Simulation summary

| Compound | Space group | Case | Theory | Remark | Result | experimental value |
|---|---|---|---|---|---|---|
| Ag2 Ca4 Ga1 In1 | R-3m, #166 | (11-20) surface, 5.2 Å film | r²SCAN+SOC | doubtful | D(E) averaged from about 0.2 eV below to about 0.2 eV above EF 0.598 states/eV per atom | - |
| Ga6 S2 Se1 Te3 | Cm, #8 | gallium-site tin (site 4 of 6), 1 in 18 | r²SCAN+D3(BJ) | - | unit cell dimension a 17.94 Å; unit-cell parameter b 3.878 Å; length of lattice vector c 10.03 Å; average distance from the dopant site to its 4 nearest neighbors 2.804 Å; change in cell volume per atom 0.972 % | - |
| copper bismuth oxide | I4/mmm, #139 | (100) surface, 3.9 Å film | r²SCAN+SOC | - | work function Φ 4.73 eV | Bi2CuO4 (P4/ncc): work function 5.79 eV (film, UPS secondary-electron cutoff) |
| Pt1 Ta1 | Pmma, #51 | (001) surface, 5.0 Å film | HSE06 | doubtful: it includes the strain energy of another functional's geometry | surface energy per unit area 2.46 J/m² | - |
| Br2 Cl2 Mg1 Rb2 | I4/mmm, #139 | (100) surface, 12.5 Å film | HSEsol | - | theoretical energy band gap 4.84 eV | - |
| Pd7Al | Fm-3m | neutral Pd-on-Al antisite, 32-atom cell, Al-rich | mBEEF | doubtful: it includes the strain energy of another functional's geometry | formation enthalpy 3.22 eV | - |
| TiNb2Al2 | P4/mbm | neutral H interstitial, 30-atom cell, from the pure elements | PBEsol | - | formation enthalpy -1.13 eV | - |
| Ni2 Si2 Zr1 | I4/mmm, #139 | zirconium-site molybdenum, 1 in 5 | r2SCAN | - | D(E) averaged from about 0.4 eV below to about 0.4 eV above EF 0.553 states/eV per atom | - |
| SrAl2Ge2O8 | P-3 | - | vdW-DF3-opt1 | doubtful | reciprocal of the direction-averaged inverse hole effective mass 5.692 mₑ | - |
| Hf1 Nb1 Ta1 | I4mm, #107 | (100) surface, 8.4 Å film | rVV10 | - | work function Φ 3.76 eV | - |
| Ag2 Al1 Y4 Zn1 | R-3m, #166 | (10-10) surface, 4.4 Å film | PBEsol | - | surface energy per unit area 1.25 J/m² | - |
| Ag1 Al4 Ge2 Y1 | R-3m, #166 | (10-10) surface, 6.1 Å film | LDA | - | work function Φ 4.07 eV | - |
| Ca3Co4Ga2 | C2/m | (010) surface, 8.2 Å film | r2SCAN | - | D(E) averaged from about 0.2 eV below to about 0.2 eV above EF 0.555 states/eV per atom; electron spin polarization in an energy window around EF -12.22 %; largest local spin magnetic moment μ_spin 1.559 Bohr magnetons | - |
| Mg2CdSe3 | Cc | (010) surface, 6.3 Å film | HSE06 | - | theoretical Eg (direct) 3.197 eV | - |
| Fe5Ni | C2/m | (010) surface, 7.3 Å film | HSE06 | not the ground state; doubtful | D(E) averaged from about 0.2 eV below to about 0.2 eV above EF 0.388 states/eV per atom | - |
| Mg4 S1 Se2 Te2 Zn1 | P1, #1 | - | r2SCAN | - | photon energy at which the absorption coefficient reaches 10 μm⁻¹ 3.826 eV; R(589 nm) 17.17 %; index of refraction n for 589 nm light 2.415; optical constant k at λ = 589 nm 0.000; index of refraction n for 193 nm light 2.185; optical constant k at λ = 193 nm 1.811 | - |
| Cs1 Hf2 K1 Te4 | Pm, #6 | - | HISS | - | mean atomic volume 32.5 Å^3/atom | - |
| Ag8Cu | P-1 | - | PET-MAD-S 1.6 (machine-learned potential) | without LO-TO splitting | ω_max(Γ) 162 cm^-1 | - |
| Al1 Ga3 Pt2 Sc2 | Cm, #8 | (010) surface, 8.4 Å film | r²SCAN+SOC | - | theoretical energy band gap 0.00 eV | - |
| rock salt cadmium selenide | - | cadmium-site niobium, 1 in 16 | MACE-MPA-0 (machine-learned potential) | - | substitution energy E_sub -0.07 eV | - |
| perovskite LuGaO3 | Pnma | (001) surface, 10.3 Å film | r²SCAN+rVV10 | - | CBM depth below vacuum 3.33 eV | - |
| C3 Nb1 Ti2 | P-3m1, #164 | - | HSE06 | - | D(E) averaged from about 0.2 eV below to about 0.2 eV above EF 0.212 states/eV per atom | - |
| Pt1 Zn3 | I4/mmm, #139 | (100) surface, 7.5 Å film | PBEsol | doubtful | work function Φ 4.57 eV | - |
| Na3AsSe3 | R3c | Si substituting for As, 1 in 4 | PBEsol | - | net spin magnetisation per cell 0.998 Bohr magnetons; largest local spin magnetic moment μ_spin 0.193 Bohr magnetons | - |
| In3 S5 Se1 Y3 | Cm, #8 | - | LDA | doubtful: it includes the strain energy of another functional's geometry | E_f -1.46 eV atom⁻¹ | - |
| In1 Na2 O4 Rh1 | P2/m, #10 | sodium-site lead (site 1 of 2), 1 in 8 | HSE06 | - | theoretical widest band gap in the vicinity of the Fermi level 2.584 eV; theoretical HOMO-LUMO gap 0.000 eV | - |
| As3 Cs1 Mg2 Zn2 | P-4m2, #115 | neutral arsenic on the magnesium site, 32-atom cell, from the pure elements | r2SCAN | - | formation enthalpy 2.97 eV | - |
| Ga2Se3 | C2/m | sheet, 1 layer | rVV10 | - | energy of cleavage 0.31 J/m² | - |
| Cu11 In9 | P2/m, #10 | indium-site cadmium (site 1 of 5), 1 in 18 | vdW-DF2 | - | D(E) averaged from about 0.4 eV below to about 0.4 eV above EF 0.265 states/eV per atom | - |
| CrB-type zirconium monosilicide | - | zirconium-site hafnium, 1 in 12 | r2SCAN | - | unit cell dimension a 3.764 Å; unit-cell parameter b 9.932 Å; length of lattice vector c 3.757 Å; average distance from the dopant site to its 7 nearest neighbors 2.781 Å; change in cell volume per atom -0.356 % | - |
| Cd4 Hg1 Se1 Te4 | Cm, #8 | (010) surface, 6.8 Å film | HSE06 | - | E_vac − E_VBM 5.69 eV | - |
| AgSn2TeSe3 | R-3m | neutral Sn-on-Te antisite, 28-atom cell | HSE06 | - | D(E) averaged from about 0.4 eV below to about 0.4 eV above EF 0.234 states/eV per atom | - |